DFT results

AgZn2AlSe4 in I-42m by PBEsol+D3(BJ) => mean electron mass 0.10 electron masses
Li3Lu3Se5S in Cm by hybrid DFT (HSE06) => density 6.187 g/cm³, mean distance to the nearest neighbour 2.744 Å, lattice constant a 6.858 Å, lattice constant b 11.88 Å, lattice constant c 6.805 Å, β of the conventional cell 109.6 °
Sn4GeSe10 in C2/m by rVV10 => volume 26.3 Å³ per atom
LaMn2GeSi in I4mm, (100) surface, 6.0 Å film by DFT-PBEsol => density of states within about 0.2 eV of the Fermi level 0.836 states/eV per atom, spin polarisation near the Fermi level -17.55 %, largest spin moment on one atom 2.609 μB
hexagonal CoRh$_3$ in P6$_3$/mmc, neutral vacant Co site, cobalt-rich, 24 atoms/cell by hybrid DFT (HSE06) (remark: doubtful: it includes the strain energy of another functional's geometry) => defect formation energy 1.46 eV
monoclinic InAgSTe in Cc by DFT-PBEsol => elastic Debye temperature 181.5 K
tetragonal SnGa$_3$Pt$_4$Sr$_2$ in P$\bar{4}$m2, Pb substitutional on Sn, 1/4 substitution by r2SCAN+SOC => substitution energy 0.82 eV
P in Amm2, neutral Cu interstitial, 24-atom cell by r2SCAN+rVV10 => calculated widest gap near the Fermi level 0.861 eV, calculated gap between filled and empty levels 0.000 eV [measured: undoped P (black phosphorus (orthorhombic), Cmce): band gap 0.33 eV (4.4 K, scanning tunneling spectroscopy)]
tetragonal beryllium copper gallium telluride (Be₂CuGaTe₄) in I-42m by N12-SX => calculated widest gap near the Fermi level 1.620 eV, calculated gap between filled and empty levels 1.620 eV
Fr2AsP2 in Fmmm, neutral P-on-As antisite, 30-atom cell by hybrid DFT (HSE06) => calculated widest gap near the Fermi level 1.207 eV, calculated gap between filled and empty levels 1.207 eV
FeNi2Pt4 in Immm by MS-PBEl (remark: doubtful: it includes the strain energy of another functional's geometry) => energy of formation -0.19 eV per atom
hexagonal SnO$_2$ (tin dioxide) in P6$_3$/mmc by DFT (LDA) (remark: doubtful: it includes the strain energy of another functional's geometry) => energy of formation -1.39 eV per atom [measured: SnO2 (tetragonal, P42/mnm): formation enthalpy -580.7 kJ/mol (298 K)]
rhombohedral Cu$_3$Ir$_2$ in R$\bar{3}$m, (10$\bar{1}$1) surface, slab thickness = 6.9 Å by DFT-PBEsol => density of states within about 0.2 eV of the Fermi level 0.728 states/eV per atom
BaSb2 in I41/amd by DFT-PBEsol => bulk modulus 45 GPa
monoclinic Nb$_{10}$Ta in C2/m, (001) surface, slab thickness = 14.1 Å by DFT-PBEsol => work function 3.74 eV
Mg3Y3Pt2Al in P-62m, (10-10) surface, 12.9 Å film by hybrid DFT (HSE06) (remark: doubtful: it includes the strain energy of another functional's geometry) => surface energy 1.23 J/m²
tetragonal AuZr$_8$ in I4/mmm, (100) surface, slab thickness = 9.6 Å by DFT (r2SCAN) => work function 3.42 eV
orthorhombic SmOF (samarium oxyfluoride) in Pnma by v2-sregTM => largest spin moment on one atom 4.884 μB
tetragonal Zn$_3$Pt in I4/mmm, (100) surface, slab thickness = 7.6 Å by CHGNet 0.3.0 (machine-learned potential) => surface energy 0.42 J/m²
tetragonal Au$_4$Nb in I4/mmm, (101) surface, slab thickness = 8.6 Å by rev-vdW-DF2 => work function 5.12 eV
trigonal Al$_4$In$_2$As$_3$Sb$_3$ in P3m1, Te substitutional on Sb (site 3 of 3), 1/12 substitution by DFT (LDA) (remark: doubtful: it includes the strain energy of another functional's geometry) => substitution energy -0.03 eV
tetragonal In$_2$ZnTi$_9$ in P4/mmm, neutral vacant Ti site (site 4 of 4), periodic cell with 24 atoms by OFR2 => density of states within about 0.4 eV of the Fermi level 1.328 states/eV per atom
tetragonal Bi$_4$CuAu$_5$ in I4, (110) surface, slab thickness = 6.1 Å by hybrid DFT (HSE06) (remark: doubtful) => density of states within about 0.2 eV of the Fermi level 0.338 states/eV per atom
rhombohedral CaSrNCl in R3m, (11$\bar{2}$0) surface, slab thickness = 11.2 Å by HISS => calculated smallest direct gap 2.138 eV